rock-salt MgS in Fm-3m / r²SCAN+D4 / static dielectric constant ε<sub>0</sub> 14.0 [experiment: static permittivity 11 (rock salt)]
La<sub>2</sub>O<sub>2</sub>Te in #139 / vdW-DF2 / lattice parameter along the a axis 4.230 Å / c lattice constant 13.523 Å [experiment: a = 4.12, c = 13.1 Å (tetragonal)]
hambergite (Be<sub>2</sub>(BO<sub>3</sub>)(OH)) / r²SCAN+D3 / electronic dielectric constant 2.56
CoTa2O6 in P42/mnm / BLYP / electronic dielectric constant 6.55
K<sub>2</sub>AgIn<sub>3</sub>Se<sub>6</sub> in #15 / SCAN / formation energy -0.88 eV/atom
BiCdO2Cl in P21/m / vdW-DF-cx / atomic volume 18.7 Å³ per atom [experiment: volume 18.65 Å³/atom (293 K, diffraction)]
Be in #194 / RPBE / lattice parameter along the a axis 2.282 Å / c lattice constant 3.597 Å [experiment: a = 2.286, c = 3.584 Å (hcp)]
YbCl<sub>2</sub> in #61 / LDA / atomic volume 22.5 Å³ per atom [experiment: volume 25.61 Å³/atom (diffraction)]
La2O2(SO4) in C2/c / BLYP / calculated minimum direct band gap 4.65 eV [experiment: band gap 5.3 eV (monoclinic)]
B2 YRh / MACE-MPA-0 (a learned potential that was trained on PBE), at its own relaxed structure and not DFT's / formation energy -0.85 eV/atom [experiment: formation enthalpy -152.2 kJ/mol (powder, direct synthesis calorimetry at 1473 K)]
Y3Fe5O12 in Ia-3d / BLYP / total magnetic moment per atom 0.25 Bohr magnetons per atom [experiment: saturation moment per atom 0.25 μB (garnet, 0 K)]
TiS<sub>3</sub> in #11 / rev-vdW-DF2 / formation energy -1.09 eV/atom
cubic Laves phase YAl<sub>2</sub> / rev-vdW-DF2 / atomic volume 20.1 Å³ per atom
LaAuSb<sub>2</sub> in #129 / revPBE+D3 / atomic volume 24.8 Å³ per atom [experiment: volume 25.66 Å³/atom (diffraction)]
L10 TiAl / r2SCAN / cohesive energy per atom 4.58 eV/atom [experiment: TiAl (L1_0, P4/mmm): cohesive energy 4.51 eV per atom]
orpiment (As<sub>2</sub>S<sub>3</sub>) / r²SCAN+rVV10 / sound velocity, longitudinal 3.37 km/s / shear sound velocity 2.01 km/s / θ<sub>D</sub> 212 K [experiment: As2S3 (amorphous): longitudinal speed of sound 2.6 km/s (298 K), transverse speed of sound 1.49 km/s (290 K), Debye temperature 171 K (from elastic constants, sound velocities)]